Crystal; Space group; Case; Functional; Remark; Result; experiment
LaSiBO5 stillwellite; P31, #144; T/K = 300; r²SCAN; -; "lattice thermal conductivity along the a axis 3.1 W m-1 K-1; κ_L along b 3.1 W m-1 K-1; lattice thermal conductivity along the c axis 5.5 W m-1 K-1"; -
gallium fluoride; Cmcm, #63; T/K = 300; r²SCAN; -; "lattice thermal conductivity along the a axis 5.4 W m-1 K-1; κ_L along b 4.6 W m-1 K-1; lattice thermal conductivity along the c axis 6.9 W m-1 K-1"; -
manganese dioxide; P42/m, #84; T/K = 600; r2SCAN+U; -; "lattice thermal conductivity along the a axis 9.6 W m-1 K-1; κ_L along b 9.6 W m-1 K-1; lattice thermal conductivity along the c axis 37 W m-1 K-1"; -
Cu3AsS4; Pmn21; at 300 K; r²SCAN; -; "lattice thermal conductivity along the a axis 4.6 W m-1 K-1; κ_L along b 4.3 W m-1 K-1; lattice thermal conductivity along the c axis 5.2 W m-1 K-1"; thermal conductivity = 3.02 W/(m K) (enargite), thermal conductivity = 3.02 W/(m K) (300 K)
Ca2ZnBiAs; P21/m, #11; T/K = 300; r2SCAN+rVV10; -; "κ_L 1.6 W m-1 K-1; phonon thermal conductivity of the isotopically pure crystal 1.6 W m-1 K-1; κ_ph with boundary scattering for 100 nm grains 1.1 W m-1 K-1; thermal diffusivity due to phonons 1.1 mm²/s; volumetric specific heat at constant volume 1.42 MJ/(m³ K); heat-capacity-weighted anharmonic phonon linewidth as a percentage of frequency 2.5"; -
ZrTi7N8; Fm-3m; at 600 K; r²SCAN; "metallic, and in good metals electrons carry most of the heat; by r2SCAN, their part is 36 W/(m K) at 300 K; the lattice part leaves out scattering by electrons, so may be too high"; "κ_L 14 W m-1 K-1; phonon thermal conductivity of the isotopically pure crystal 15 W m-1 K-1; κ_ph with boundary scattering for 100 nm grains 8.5 W m-1 K-1; thermal diffusivity due to phonons 3.7 mm²/s; volumetric specific heat at constant volume 3.89 MJ/(m³ K); heat-capacity-weighted anharmonic phonon linewidth as a percentage of frequency 3.2"; -
SrPdTeO6; P312, #149; T/K = 300; r²SCAN; -; "κ_L 9.9 W m-1 K-1; phonon thermal conductivity of the isotopically pure crystal 10 W m-1 K-1; κ_ph with boundary scattering for 100 nm grains 6.7 W m-1 K-1; thermal diffusivity due to phonons 4.5 mm²/s; volumetric specific heat at constant volume 2.18 MJ/(m³ K); heat-capacity-weighted anharmonic phonon linewidth as a percentage of frequency 0.75"; -
IrWO6; P21/c, #14; T/K = 600; r²SCAN; "metallic, and in good metals electrons carry most of the heat; the lattice part leaves out scattering by electrons, so may be too high"; "lattice thermal conductivity along the a axis 6.3 W m-1 K-1; κ_L along b 6.7 W m-1 K-1; lattice thermal conductivity along the c axis 7.1 W m-1 K-1"; -
β-antimony tetroxide; -; T/K = 600; r²SCAN; -; "lattice thermal conductivity along the a axis 5.2 W m-1 K-1; κ_L along b 4.3 W m-1 K-1; lattice thermal conductivity along the c axis 5.6 W m-1 K-1"; -
CsDyMo2O8; P2/c, #13; T/K = 600; r²SCAN; -; "κ_L 0.83 W m-1 K-1; phonon thermal conductivity of the isotopically pure crystal 0.83 W m-1 K-1; κ_ph with boundary scattering for 100 nm grains 0.82 W m-1 K-1; thermal diffusivity due to phonons 0.35 mm²/s; volumetric specific heat at constant volume 2.35 MJ/(m³ K); heat-capacity-weighted anharmonic phonon linewidth as a percentage of frequency 7.7"; -
KZnSb; P63/mmc, #194; T/K = 300; r2SCAN+rVV10; -; "κ_L 3.1 W m-1 K-1; phonon thermal conductivity of the isotopically pure crystal 3.2 W m-1 K-1; κ_ph with boundary scattering for 100 nm grains 2.2 W m-1 K-1; thermal diffusivity due to phonons 2.4 mm²/s; volumetric specific heat at constant volume 1.32 MJ/(m³ K); heat-capacity-weighted anharmonic phonon linewidth as a percentage of frequency 2.3"; -
SrGaPO; P63mc, #186; T/K = 600; r²SCAN; -; "lattice thermal conductivity along the a axis 5.7 W m-1 K-1; κ_L along b 5.7 W m-1 K-1; lattice thermal conductivity along the c axis 3.4 W m-1 K-1"; -
scheelite-type lithium scandium tetrafluoride; -; T/K = 300; r²SCAN; -; "lattice thermal conductivity along the a axis 5.1 W m-1 K-1; κ_L along b 5.1 W m-1 K-1; lattice thermal conductivity along the c axis 5.2 W m-1 K-1"; -
GeSe; R-3m; at 600 K; r2SCAN+rVV10; -; "κ_L 2.8 W m-1 K-1; phonon thermal conductivity of the isotopically pure crystal 2.9 W m-1 K-1; κ_ph with boundary scattering for 100 nm grains 2.2 W m-1 K-1; thermal diffusivity due to phonons 1.6 mm²/s; volumetric specific heat at constant volume 1.72 MJ/(m³ K); heat-capacity-weighted anharmonic phonon linewidth as a percentage of frequency 3.4"; -
MnCrTi(PO4)3; R3c, #161; T/K = 300; r2SCAN+U; -; "κ_L 3.0 W m-1 K-1; phonon thermal conductivity of the isotopically pure crystal 3.0 W m-1 K-1; κ_ph with boundary scattering for 100 nm grains 2.4 W m-1 K-1; thermal diffusivity due to phonons 1.4 mm²/s; volumetric specific heat at constant volume 2.21 MJ/(m³ K); heat-capacity-weighted anharmonic phonon linewidth as a percentage of frequency 2.7"; -
InCrF6; R-3, #148; T/K = 300; r2SCAN+U; -; "κ_L 6.4 W m-1 K-1; phonon thermal conductivity of the isotopically pure crystal 6.4 W m-1 K-1; κ_ph with boundary scattering for 100 nm grains 4.5 W m-1 K-1; thermal diffusivity due to phonons 2.5 mm²/s; volumetric specific heat at constant volume 2.60 MJ/(m³ K); heat-capacity-weighted anharmonic phonon linewidth as a percentage of frequency 2.7"; -